First-principles data

Compound	Space group	System	Method	Result	measured
GeLiO4Sc	#91	-	DFT (r2SCAN)	calculated E_g (direct) 4.63 eV	-
RbTaO3	Pm-3m	-	DFT (PBE)	theoretical density 7.77 g cm⁻³; E_compound − E_competing phases 62 meV/atom; cohesion energy 6.21 eV/atom	-
FeNiPd	#44	-	DFT (r2SCAN)	theoretical density 9.66 g cm⁻³; E_compound − E_competing phases 47 meV/atom; cohesion energy 4.57 eV/atom; N(E_F) 0.45 per eV per atom	-
B6Ba2CaO12	#148	-	DFT (r2SCAN)	theoretical density 3.63 g cm⁻³; E_compound − E_competing phases -10 meV/atom; cohesion energy 6.60 eV/atom	-
FeMgS2	#166	-	DFT (r2SCAN)	theoretical density 3.57 g cm⁻³; E_compound − E_competing phases 116 meV/atom; cohesion energy 4.07 eV/atom	-
BeFH	#63	-	r²SCAN+rVV10	exfoliation energy (E_exf) 8.9 meV Å⁻²	-
As2BLi	#6	without spin polarization	DFT (r2SCAN)	mean atomic volume 16.8 Å³ per atom	-
NSn2Th3	#127	-	DFT (r2SCAN)	shear modulus μ 34 GPa; E 90 GPa	-
O6PbV2	#62	-	GW (G0W0@HSE06)	calculated electronic band gap 3.95 eV	band gap 2.6 eV
Fe4Ga2Ge2Mn2ScSi2	#71	-	DFT (r2SCAN)	highest magnetic moment on any atom 2.39 μ_B; net magnetization 0.00 T; magnitude of the spin polarization at the Fermi level 0.0 %; energetic preference for ferromagnetism over the lowest-lying alternative ordering -16.3 meV per magnetic atom	-
Ba2CoUO6	Fm-3m	-	r²SCAN+U	theoretical density 7.50 g cm⁻³; E_compound − E_competing phases -17 meV/atom	-
BMo4P3	#63	-	DFT (r2SCAN)	shear modulus μ 141 GPa; E 355 GPa	-
K2Se3	#36	-	DFT (PBE)	theoretical density 3.28 g cm⁻³; E_compound − E_competing phases -19 meV/atom; cohesion energy 2.73 eV/atom	density 3.31 g/cm³ (directly measured, not X-ray density)
AsBiS2Te	#14	-	hybrid DFT (HSE06)	calculated electronic band gap 1.75 eV	-
Ca9Cu7Ag2	Pmmm	-	DFT (r2SCAN)	net magnetic moment μ 0.00 μ_B/atom	-
pyrochlore F6Hg2Ni2S	-	-	DFT (r2SCAN)	theoretical density 7.17 g cm⁻³; E_compound − E_competing phases -27 meV/atom; cohesion energy 3.44 eV/atom	-
La3Pt4Si4	#71	-	DFT (r2SCAN)	formation energy per atom -1.20 eV/atom	-
La2O5Th	#166	-	DD-r²SCANH with spin-orbit coupling	calculated electronic band gap 6.37 eV	-
K3Ba(C2)(CN)3	Amm2	-	hybrid DFT (HSE06)	calculated electronic band gap 3.59 eV	-
Co3(BO3)2	Pnnm	-	r²SCAN+U+rVV10	highest magnetic moment on any atom 2.62 μ_B; net magnetization 0.00 T; energetic preference for ferromagnetism over the lowest-lying alternative ordering -7 meV per magnetic atom	-
AsLa3O6	#1	-	DFT (r2SCAN)	theoretical density 6.04 g cm⁻³; E_compound − E_competing phases 77 meV/atom; cohesion energy 6.27 eV/atom	-
BaCu4S3	Cmcm	-	r²SCAN+rVV10	formation energy per atom -0.80 eV/atom	-
inverse spinel Co2MgO4	#74	-	DFT (r2SCAN)	mean atomic volume 9.7 Å³ per atom	-
GdHg4Li4	#139	-	DFT (r2SCAN)	shear modulus μ 16 GPa; E 41 GPa	-